Computed values

[DFT (PBEsol)] BiSbSeTe2, 2D sheet: ionization potential = 5.12 eV
[PET-OMat-S (machine-learned potential)] trigonal Te (P3221) (remark: doubtful: it relaxed to a cell whose proportions differ from the given one's by over 8%): bulk modulus = 24 GPa [observed: bulk modulus = 23 GPa (298 K)]
[HSE06@PBE] GeSi2 (P-3m1, No. 164), -1.2% uniaxial deformation along [1-100] (remark: doubtful: the k-points may have missed a band edge, or a crossing of bands): calculated band gap = 1.00 eV
[DFT-LDA] TiHf2NbSe8 (titanium hafnium niobium selenide) (Cmm2, No. 35): density of states within about 0.4 eV of the Fermi level = 0.473 states/eV per atom
[DFT (PBEsol)] GeSiTaZr (Pmm2, No. 25), (010) in-plane biaxial strain of +0.5%: volume = 17.1 Å³ per atom
[PET-OMat-S (machine-learned potential)] MnCoP (manganese cobalt phosphide) (Pnma, No. 62), (100) in-plane biaxial strain of -0.5%: energy relative to the unstrained cell = 0.624 meV/atom, mean in-plane stress, positive in tension = -1.792 GPa
[WC] intermetallic Fe2Pt3Ni3 (Pmmm, No. 47): density of states within about 0.2 eV of the Fermi level = 0.798 states/eV per atom, spin polarisation near the Fermi level = -51.48 %, largest spin moment on one atom = 3.138 μB
[DFT (PBE)] Cr2HfCN2 (P3m1): density = 8.903 g/cm³, mean distance to the nearest neighbour = 2.099 Å, lattice constant a = 3.088 Å, lattice constant c = 7.282 Å, mean distance from the Cr site to its 6 nearest neighbours = 2.122 Å
[SevenNet-l3i5 (machine-learned potential)] LaBiFe2O6 (lanthanum bismuth iron oxide) (R32, No. 155): lowest optical phonon at the zone centre (negative if imaginary) = -105.2 cm⁻¹
[DFT (PBEsol)] LuBO3 (Pnma), at 3 GPa: calculated smallest direct gap = 4.785 eV
[LDA (VWN)] intermetallic FeCo2Ni (Pmm2, No. 25): net moment = 1.52 μB per atom
[DFT-LDA] AuReO4 (gold rhenium oxide) (I41/a, No. 88) (remark: doubtful: it includes the strain energy of another functional's geometry): energy of formation = -1.17 eV per atom
[rev-vdW-DF2] CPbSeTi (R3m, No. 160): hole mass (harmonic mean over directions) = 1.337 m_e
[PET-MAD-S 1.6 (machine-learned potential)] ZnSe (zinc selenide) (P63mc, No. 186), same cell size and shape as ZnS: bulk modulus = 119 GPa [observed: unstrained ZnSe (F-43m): bulk modulus = 64.57 GPa]
[HSEsol] Al2AsSb (P3m1): calculated smallest direct gap = 0.918 eV
[DFT-LDA] SSe7TiZr3 (P3m1, No. 156): density of states within about 0.4 eV of the Fermi level = 0.223 states/eV per atom
[r2SCAN meta-GGA] Ag2InO5Sb (P4mm, No. 99): density = 6.814 g/cm³, mean distance to the nearest neighbour = 2.129 Å, lattice constant a = 3.980 Å, lattice constant c = 8.190 Å, mean distance from the Sb site to its first shell of neighbours = 1.893 Å
[DFT (PBE)] Ga2In6STe7 (Amm2, No. 38), -1% uniaxial deformation along [100]: energy relative to the unstrained cell = 0.519 meV/atom, uniaxial stress, positive in tension = -0.490 GPa
[rigid-ion Morse (force field)] ordered Zr0.25Ti0.75O2 (C222, No. 21), (010) in-plane biaxial strain of +2.4%: energy relative to the unstrained cell = 13.66 meV/atom, mean in-plane stress, positive in tension = 7.337 GPa
[DFT (PBEsol)] Ca2Se3Si2Te3 (Cm, No. 8): energy of formation = -0.61 eV per atom
[HSEsol] baddeleyite-type TiO2 (P21/c): calculated band gap = 3.66 eV [observed: TiO2 (TiO2(B)): band gap = 3.0 eV (n-type)]
[DFT-LDA] PbSc2Te4 (lead scandium telluride) (R-3m, No. 166): volume = 29.4 Å³ per atom
[r²SCAN+rVV10] Ti2W2AlC3 (titanium tungsten aluminum carbide) (P3m1, No. 156): density of states within about 0.4 eV of the Fermi level = 0.278 states/eV per atom
[MACE-MPA-0 (machine-learned potential)] Pb2ZrHfO6 (lead zirconium hafnium oxide) (P4/mmm, No. 123), same cell size and shape as Pb2ZrTiO6: elastic constant C44 = 66.87 GPa, Poisson's ratio (Hill average) = 0.315, longitudinal speed of sound in a polycrystal = 5.967 km/s, transverse speed of sound in a polycrystal = 3.100 km/s, elastic Debye temperature = 431.7 K
[PBE+D3(BJ)] ordered W0.25Mo0.75S2 (Imm2, No. 44), (010) in-plane biaxial strain of -1.5%: longest distance from W to its first shell of neighbours = 2.396 Å, strain normal to the (010) plane = 0.523 %
[DFT (PBEsol)] polar orthorhombic zirconia, (001) in-plane biaxial strain of -3%: volume = 10.8 Å³ per atom [observed: unstrained ZrO2 (Pca21): volume = 11.28 Å³/atom (diffraction)]
[PET-OMAD-S (machine-learned potential)] ordered W0.6Mo0.4Si2 (C2/m, No. 12), -0.5% uniaxial deformation along [001]: energy relative to the unstrained cell = 0.363 meV/atom, uniaxial stress, positive in tension = -1.788 GPa
[HSE06@PBE] Ge2SSe (P21/m), -1.6% uniaxial strain along [100]: calculated band gap = 1.29 eV [observed: unstrained Ge2SSe (alloy, Pnma): band gap = 1.38 eV (polarised absorption and photoreflectance)]
[MACE-MPA-0 (machine-learned potential)] intermetallic Mg2CeCu9 (P63/mmc, No. 194), (11-20) in-plane biaxial strain of -1%: volume = 14.8 Å³ per atom
[DFT (PBEsol)] YTaO4 (yttrium tantalate) (P21, No. 4), (001) in-plane biaxial strain of +1%: lattice constant a = 5.186 Å, lattice constant b = 5.232 Å, lattice constant c = 5.295 Å, density = 7.796 g/cm³, mean distance to the nearest neighbour = 2.040 Å, shortest distance from Ta to its first shell of neighbours = 1.971 Å [observed: unstrained YTaO4 (phase not stated): density = 7.5 g/cm³ (Nb-activated phosphor)]
[rev-vdW-DF2] CrSe2Te2V (P-6m2, No. 187), (0001) in-plane biaxial strain of +3%: lattice constant a = 3.462 Å, lattice constant c = 12.92 Å, density = 6.391 g/cm³, mean distance to the nearest neighbour = 2.593 Å, shortest distance from Se to its first shell of neighbours = 2.508 Å, longest distance from Se to its first shell of neighbours = 2.508 Å
[r2SCAN meta-GGA] Cs2HgF4 (cesium mercury fluoride) (I4/mmm, No. 139), at p = 2 GPa: lattice constant a = 4.563 Å, lattice constant c = 14.37 Å, density = 6.021 g/cm³, mean distance to the nearest neighbour = 2.434 Å, mean distance from the Cs site to its first shell of neighbours = 2.840 Å [observed: Cs2HgF4 (I4/mmm) at ambient pressure: a = 4.625 Å (single crystal, single-crystal diffraction)]